Calculated properties

Q: What does DFT-r2SCAN give for LiCuTa2O6 [R3]?
A: The energy of formation is -2.59 eV per atom.

Task: estimate the DFT-r2SCAN result for UV2Si2C [P4/mmm].
Answer: density 7.91 g/cm³, energy above competing phases -55 meV/atom, cohesive energy 5.91 eV/atom and states at Fermi level 0.61 per eV per atom

Task: estimate the r²SCAN+rVV10 result for the (110) surface of BN [F-43m].
Answer: ionization potential 6.94 eV

Task: estimate the r²SCAN ΔSCF with a full core hole result for a +1% strained surface of NC–Si(O)–NH–Si–Cl dimers.
Answer: N 1s shift -0.88 eV, Si 2p shift of the left atom 1.74 eV and Si 2p shift of the right atom 1.41 eV

Q: What does DFT-r2SCAN give for tetragonal YPuO<sub>4</sub> [P4/mmm, #123]?
A: The elongation of the equilibrium shape is 1.08, the flatness of the equilibrium shape is 1, the share of the equilibrium shape on its main form of face is 81 %, the mean surface energy of the equilibrium shape is 0.88 J/m², the formation energy of a 5 nm particle is -3.385 eV per atom and the sphericity of the equilibrium shape is 0.87.

Q: What does DFT-HSE06 give for 3R-copper indium oxide?
A: The theoretical least direct gap is 2.67 eV.

Q: What does DFT-r2SCAN give for In2Ge3Te3O18 [P-3c1]?
A: The net moment is 0.00 μB per atom.

Q: What does DFT-r2SCAN give for orthorhombic platinum digermanide [Pnnm, #58]?
A: The volume is 17.7 Å³ per atom.
When it is measured, the volume is 17.39 Å³/atom (diffraction).

Q: What does DFT (LDA) give for tetragonal Ir<sub>3</sub>B<sub>2</sub> [I4/mmm, #139]?
A: The net moment is 0.00 μB per atom.

Q: What does DFT-r2SCAN give for tetragonal zirconium germanate [I4<sub>1</sub>/a, #88]?
A: The depth of the self-trapped hole's level is 1.47 eV and the hole self-trapping energy is 0.47 eV.

Task: estimate the DFT-r2SCAN result for tetragonal Ba(OH)Br·2H<sub>2</sub>O [P4/nmm, #129].
Answer: net moment 0.00 μB per atom

Q: What does DFT-PBE give for the H<sub>3</sub>C-Si-CH<sub>2</sub>-Si-CH<sub>3</sub> dimer configuration (strain ε = +1%)?
A: The strain and crowding energy is 1.21 eV per dimer and the ionisation energy is 3.75 eV.